DFT results

orthorhombic tungsten diphosphide by r²SCAN → volume 15 Å3/atom; vs observed: volume 14.64 Å³/atom (diffraction)